Computed values

With hybrid DFT (HSE06), we obtain for indium tin chloride (InSn2Cl5) (I4/mcm) a computed min. direct gap of 3.74 eV. Calculations on anduoite (RuAs2) with hybrid DFT (HSE06) yield a computed min. direct gap of 1.55 eV. With hybrid DFT (HSE06), we obtain for ordered Ba0.5Sr0.5O (R-3m) a computed min. direct gap of 4.00 eV, a density ρ of 5.59 g/cc and a decomposition energy (negative if stable) of 23 meV atom⁻¹. With hybrid DFT (HSE06), we obtain for Na2LiPO4 (I-4) a computed min. direct gap of 7.04 eV. With hybrid DFT (HSE06), we obtain for SrCdSnSe4 (Ama2) a computed min. direct gap of 2.65 eV. Calculations on LiMgN (Pnma) with hybrid DFT (HSE06) yield a computed min. direct gap of 3.48 eV. As measured, LiMgN (alloy, Fm-3m) has a band gap of 3.3 eV. With hybrid DFT (HSE06), we obtain for CsLu(CO3)2 (P-4m2) a computed min. direct gap of 6.91 eV, a density ρ of 3.96 g/cc and a decomposition energy (negative if stable) of 28 meV atom⁻¹. Calculations on sodium hafnium fluoride (Na2HfF6) (P-31m) with hybrid DFT (HSE06) yield a computed min. direct gap of 9.74 eV. With hybrid DFT (HSE06), we obtain for lithium yttrium molybdenum oxide (LiYMo2O8) (P-1) a computed min. direct gap of 4.74 eV. With hybrid DFT (HSE06), we obtain for Sr2OsH6 (Fm-3m) a computed min. direct gap of 3.75 eV. Calculations on SnSiO4 (I41/amd) with hybrid DFT (HSE06) yield a computed min. direct gap of 4.25 eV. Calculations on Mg8H15F (Cm) with hybrid DFT (HSE06) yield a computed min. direct gap of 5.67 eV.